{"formula": "Cu3S4", "sg": "Fd-3m", "xc": "r2SCAN meta-GGA", "enthalpy of formation [eV per atom]": -0.10}
{"formula": "Se4SnTi", "case": "2D form, biaxial strain ε∥ = +1%", "xc": "GGA-PBE", "workfunction [eV]": 5.85}
{"formula": "B4Na6NiO10", "sg": "P-1", "xc": "PBE+U", "average volume per atom [Å^3/atom]": 13.3}
{"formula": "Cr4MgNiO8", "sg": "F-43m", "xc": "rSCAN", "remark": "doubtful: it includes the strain energy of another functional's geometry", "enthalpy of formation [eV per atom]": -2.29}
{"formula": "BCoPt", "sg": "Ima2", "xc": "BLYP", "enthalpy of formation [eV per atom]": -0.02}
{"formula": "trigonal Se", "expt.": "band gap = 1.8 eV (hexagonal selenium, quoted experimental value)", "xc": "GW (G0W0 from PBEsol)", "calculated VBM–CBM gap [eV]": 1.60}
{"formula": "YGa2N3", "sg": "Cm", "xc": "GGA-PBE", "mh* (harmonic average over directions) [mₑ]": 2.453}
{"formula": "4H-CGe", "case": "biaxial ε∥ = +1%, (0001) plane", "xc": "GGA-PBEsol", "remark": "without LO-TO splitting", "highest Γ-point phonon frequency [1/cm]": 763}
{"formula": "Ga5In3P8", "sg": "Pm", "xc": "GGA-PBEsol", "conduction-band effective mass [mₑ]": 0.13}
{"formula": "O5Ta2", "sg": "Pmmn", "xc": "GGA-PBEsol", "total energy with respect to the I4/mmm structure [meV/atom]": -149.9}
{"formula": "GeMg2N4Si", "sg": "Pc", "xc": "GGA-PBE", "remark": "doubtful: it includes the strain energy of another functional's geometry", "enthalpy of formation [eV per atom]": -0.83}
{"formula": "AuCoLi2Mg4", "sg": "R-3m", "case": "-2.4% [0001] uniaxial strain", "xc": "MACE-MPA-0 (machine-learned potential)", "average volume per atom [Å^3/atom]": 16.6}
{"formula": "Se3Te", "sg": "P4/mmm", "case": "+1.6% [001] uniaxial strain", "xc": "r2SCAN meta-GGA", "⟨ε⊥⟩ [%]": -0.490}
{"formula": "Sr2FeCuO6", "sg": "Fm-3m", "xc": "PET-OMat-S (machine-learned potential)", "vL (polycrystal) [km/s]": 6.170, "speed of sound (shear waves, polycrystal) [km/s]": 3.478, "Debye temperature derived from elastic moduli [K]": 505.4}
{"formula": "phenacite-type Ge3N4", "xc": "HSE06@PBE", "calculated minimum vertical band gap [eV]": 3.640}
{"formula": "Nb", "sg": "Im-3m", "expt.": "volume = 17.98 Å³/atom (diffraction)", "xc": "GFN1-xTB (tight binding)", "average volume per atom [Å^3/atom]": 19.1}
{"formula": "AsBiO6Ru2", "sg": "R3", "case": "pressurized to 3 GPa", "xc": "GGA-PBEsol", "(V − V0)/V0 [%]": -2.256}
{"formula": "CoNiSi", "sg": "F-43m", "xc": "GGA-PBE", "total magnetic moment per atom [μB per atom]": 0.52}
{"formula": "SrN2", "sg": "I4/mmm", "expt.": "a = 3.805, c = 6.296 Å (298 K, powder X-ray diffraction)", "xc": "GGA-PBEsol", "cell length a [Å]": 3.776, "unit cell dimension c [Å]": 6.230, "calculated density [g/cc]": 4.322, "mean NN distance [Å]": 1.663}
{"formula": "Cr", "sg": "Im-3m", "expt.": "bulk modulus = 160.2 GPa", "xc": "r2SCAN meta-GGA", "remark": "doubtful", "bulk modulus B0 [GPa]": 287}
{"formula": "As3Ga4P", "sg": "I-42m", "case": "biaxial ε∥ = -3%, (001) plane", "expt.": "GaP0.25As0.75 (alloy, F-43m): electron mass = 0.15 m_e (5.7e+18 carriers per cm³, 300 K, n-type, reflectivity and Faraday rotation)", "xc": "GGA-PBE", "conduction-band effective mass [mₑ]": 0.04}
{"formula": "InN3Sc2", "sg": "I4/mmm", "case": "biaxial ε∥ = -1%, (001) plane", "xc": "GGA-PBE", "average volume per atom [Å^3/atom]": 11.9}
{"formula": "BaHfO6SrTi", "sg": "Pmm2", "xc": "GW (G0W0 from PBE)", "calculated VBM–CBM gap [eV]": 4.29}
{"formula": "Pb2Se3Sn", "sg": "Fmmm", "xc": "r²SCAN0", "remark": "doubtful: it includes the strain energy of another functional's geometry", "E − E(P2/m ordering) [meV/atom]": -0.394}
{"formula": "In2PCl", "sg": "P-6m2", "xc": "rev-vdW-DF2", "calculated VBM–CBM gap [eV]": 0.55}
{"formula": "Mg4O8SiSn", "sg": "F-43m", "xc": "MACE-MPA-0 (machine-learned potential)", "vL (polycrystal) [km/s]": 8.062, "speed of sound (shear waves, polycrystal) [km/s]": 4.445, "Debye temperature derived from elastic moduli [K]": 667.1}
{"formula": "NbNi9Zn2", "sg": "P4/mmm", "xc": "GGA-PBEsol", "calculated density [g/cc]": 9.264, "mean NN distance [Å]": 2.492, "cell length a [Å]": 3.573, "unit cell dimension c [Å]": 10.56, "⟨d⟩ from the Zn site to its 12 NNs [Å]": 2.504}
{"formula": "S2Se3Sn4Te3", "sg": "P3m1", "xc": "vdW-DF-cx", "remark": "doubtful: it relaxed to a cell whose proportions differ from the given one's by over 8%", "N(E) within ~0.4 eV of EF [states/eV per atom]": 0.381}
{"formula": "cubic CdS", "sg": "F-43m", "expt.": "formation enthalpy = -148 kJ/mol (give or take 0.022, at 298 K, by oxide melt solution calorimetry)", "xc": "MACE-MPA-0 (machine-learned potential)", "remark": "doubtful: it includes the strain energy of another functional's geometry", "enthalpy of formation [eV per atom]": -0.64}
{"formula": "Ga2In6STe7", "sg": "Amm2", "case": "+2% [100] uniaxial strain", "xc": "HSE06 hybrid DFT", "calculated VBM–CBM gap [eV]": 0.34}
{"formula": "Mo5N8W3", "sg": "C2/m", "xc": "r2SCAN meta-GGA", "average volume per atom [Å^3/atom]": 10.0}
{"formula": "InGa2Bi3", "sg": "P3m1", "case": "+0.75% biaxial strain in the (10-10) plane", "xc": "DFT-LDA", "N(E) within ~0.2 eV of EF [states/eV per atom]": 0.146}